{"compound": "NbSbO4", "space_group": "C2/c", "method": "r²SCAN", "remark": "without LO-TO splitting", "highest optical phonon frequency at Γ [cm⁻¹]": 904}
{"compound": "BiHgO2I", "space_group": "P4mm", "method": "r²SCAN", "hole effective mass in the heaviest direction [mₑ]": 6.29, "VB1–VB2 splitting at the VBM [eV]": 0.48, "minimum CB to CB+1 separation ΔE_min around the CBM [eV]": 0.85, "minimum splitting between the top two valence bands near the VBM [eV]": 0.26, "r2SCAN mean in-plane electron effective mass me* [mₑ]": 0.33}
{"compound": "MgF2", "space_group": "P-31m", "lab value": "MgF2 (P42/mnm): band gap = 12.4 eV (reflectance)", "method": "HSE", "theoretical minimum direct band gap [eV]": 9.47}
{"compound": "Li3SrCo2P3", "space_group": "P4mm", "method": "r²SCAN", "remark": "the magnetic order is undecided", "net magnetization [μ_B/atom]": 0.14}
{"compound": "Mg7HgTa4O18", "space_group": "P3", "method": "HSE", "theoretical minimum direct band gap [eV]": 4.28}
{"compound": "SnO (tin monoxide)", "space_group": "Fm-3", "lab value": "SnO (P4/nmm): refractive index = 2.78 (at 589 nm)", "method": "an independent-particle absorption spectrum (r2SCAN, shifted to HSE06's gap)", "double refraction for 589 nm light": 0.000, "index of refraction n for 589 nm light": 1.88, "theoretical absorption onset offset E_onset − Eg [eV]": 0.11}
{"compound": "CsIn(CO3)2", "space_group": "C2/c", "method": "r²SCAN", "net magnetization [μ_B/atom]": 0.00}
{"compound": "TlTaBr5Cl3", "space_group": "P1", "method": "r²SCAN", "ε∞": 4.51}
{"compound": "Cu2Te2I", "space_group": "Immm", "system": "wavelength: 1500, thickness: 10", "method": "r2SCAN+rVV10", "CIE 1976 a,b chroma": 17, "solar absorptivity of a planar surface [%]": 50, "light transmittance τv for a 10-nm-thick layer [%]": 84, "spectral bandwidth of optical hyperbolicity [eV]": 1.75}
{"compound": "KLaCdAs2", "space_group": "Cmc21", "method": "r2SCAN+rVV10", "remark": "without LO-TO splitting", "highest optical phonon frequency at Γ [cm⁻¹]": 187}
{"compound": "K2S2 (potassium disulfide)", "space_group": "P-62m", "method": "r2SCAN+rVV10 with independent particles and HSE06's gap, where absorption reaches 1 per μm", "remark": "by direct transitions alone, 1.55 eV above the indirect gap", "threshold energy hν for an absorption coefficient of 1 per micron [eV]": 4.12}
{"compound": "half-Heusler ZrCoSb", "space_group": "F-43m", "lab value": "linear thermal expansion coefficient = 7.5 10⁻⁶/K (powder, 300 to 1073 K, high-temperature XRD in He)", "method": "r2SCAN, fully quasi-harmonic", "mean linear thermal expansion coefficient at 300 K within the full quasi-harmonic approximation (r2SCAN) [10⁻⁶/K]": 8.0}
{"compound": "ErOBr", "space_group": "R-3m", "method": "r2SCAN+rVV10", "remark": "4f levels left out", "theoretical VBM–CBM gap [eV]": 4.08}
{"compound": "K3Li2Th3P4", "space_group": "R-3m", "method": "r2SCAN+rVV10", "ΔHf [eV per atom]": -1.02}
{"compound": "BaIr2P2", "space_group": "I4/mmm", "method": "r2SCAN+rVV10", "ΔHf [eV per atom]": -0.97}
{"compound": "CsCl-type SnSb", "space_group": "Pm-3m", "method": "r²SCAN", "solar absorptivity of a planar surface [%]": 15, "plasmonic FOM (−Re ε/Im ε) at 633 nm": 1.05, "optical reflectance for 633 nm light [%]": 77, "daylight transmittance at a film thickness of 10 nm [%]": 11}
{"compound": "K5BiMoO4", "space_group": "P-42m", "method": "r²SCAN", "net magnetization [μ_B/atom]": 0.00}
{"compound": "LiNbO3-type ZnGeO3", "space_group": "R3c", "method": "TASK", "theoretical Eg^dir − Eg (TASK) [eV]": 0.00}
{"compound": "La2CoFeO6", "space_group": "C2/m", "method": "r2SCAN+U", "minimum splitting between the top two valence bands near the VBM [eV]": 0.00, "smallest principal effective mass of holes [mₑ]": 0.64, "hole effective mass in the heaviest direction [mₑ]": 4.56, "VB1–VB2 splitting at the VBM [eV]": 0.10}
{"compound": "K2Na3InO4", "space_group": "Pnnm", "method": "r²SCAN", "net magnetization [μ_B/atom]": 0.00}
{"compound": "SrPdC3", "space_group": "P6/mmm", "method": "GGA-PBEsol", "logarithmic average phonon frequency ω_log [meV]": 20.4, "clean-limit London penetration depth [nm]": 53, "clean-limit coherence length [nm]": 2722, "product λ⟨ω²⟩ of EPC constant and mean square phonon frequency [meV²]": 1403}
{"compound": "spinel CdSc2Se4", "method": "r²SCAN", "net magnetization [μ_B/atom]": 0.00}
{"compound": "ZrAsS", "space_group": "P4/nmm", "method": "r²SCAN", "net magnetization [μ_B/atom]": 0.00}
{"compound": "cubic perovskite rubidium magnesium fluoride", "method": "r²SCAN", "remark": "without LO-TO splitting", "highest optical phonon frequency at Γ [cm⁻¹]": 405}